compound & symmetry & case & theory & remark & result & expt. \\
\hline
bct tin & I4/mmm & -1.2% biaxial strain parallel to (110) & r2SCAN meta-GGA & - & cell volume per atom 27.0 Å³/atom & unstrained Sn (I4/mmm): volume = 29.51 Å³/atom (diffraction) \\
InScO3 & R32 & - & r2SCAN meta-GGA & - & frequency of the lowest Γ-point optical mode (negative values denote imaginary frequencies) 161.8 cm^-1 & - \\
Ga2AlInAs3Sb & Pmm2 & -4.5% biaxial strain in the (010) plane, other dimensions held & MACE-MPA-0 (machine-learned potential) & - & strain energy per atom 47.52 meV/atom; avg. in-plane stress (+ = tension) -7.112 GPa & - \\
Li2RhInO4 & P-3m1 & - & WC & - & calculated lowest direct bandgap 0.421 eV & - \\
Sr2AlNbO6 & P4/mmm & - & SevenNet-l3i5 (machine-learned potential) & - & Hill shear modulus 97.06 GPa; VRH Young's modulus 242.6 GPa; single-crystal elastic constant C11 324.0 GPa; single-crystal elastic constant C12 101.0 GPa; single-crystal elastic constant C13 97.84 GPa; single-crystal elastic constant C33 231.7 GPa & - \\
ZnCd2 & I4/mmm & - & GGA-PBE & - & frequency of the lowest Γ-point optical mode (negative values denote imaginary frequencies) 60.42 cm^-1 & - \\
Co8Si3Ge & Pm & FM ordering & GGA-PBE & - & near-Fermi-level density of states (DOS, window half-width ≈ 0.4 eV) 0.993 states/eV per atom; spin polarization near the Fermi level -13.46 %; largest local magnetic moment (spin contribution) 0.539 Bohr magnetons & - \\
Ge2SnSiO8 & Pm & - & HSE06@PBE & - & calculated lowest direct bandgap 3.593 eV & - \\
AlGaIn2S6 & R3 & R3 chemical order, 50% hetero-pairs & GGA-PBEsol & - & total energy with respect to the R3 configuration with 75% unlike-atom pairs 1.634 meV/atom & - \\
Ga2InSb3 & I-4m2 & +2.4% biaxial strain parallel to (100) & GGA-PBEsol & without LO-TO splitting & highest Γ-point phonon frequency 203 cm^-1 & - \\
GaInO3 & P63/mmc & - & GGA-PBE & - & hole conductivity effective mass (directional harmonic mean) 1.601 m_0 & - \\
rock-salt NbC & Fm-3m & on the lattice of NbN & GGA-PBE & - & near-Fermi-level density of states (DOS, window half-width ≈ 0.2 eV) 0.337 states/eV per atom; ⟨vF⟩ 8.585 10⁵ m/s & - \\
CZTSe (Cu2ZnSnSe4) & Aem2 & - & DFT-LDA & - & formation energy -0.31 eV atom⁻¹ & Cu2ZnSnSe4 (I-4): formation enthalpy = -392 kJ/mol (calorimetry of direct synthesis from the elements) \\
SnNiAuIn & P3m1 & - & GGA-PBEsol & - & resistivity–mean free path product in the basal plane 7.618 10⁻¹⁶ Ω m²; product of resistivity and electron mean free path along the c direction 14.99 10⁻¹⁶ Ω m² & - \\
Na2S & Pnma & - & DFT-LDA & - & calculated lowest direct bandgap 2.187 eV & - \\
α-gallium orthophosphate & - & 4 GPa & DFT-LDA & - & static dielectric constant κ 6.5 & GaPO4 (alpha-quartz type, P3121) at ambient pressure: static permittivity = 5.8 (single crystal, in the basal plane, 298 K, clamped) \\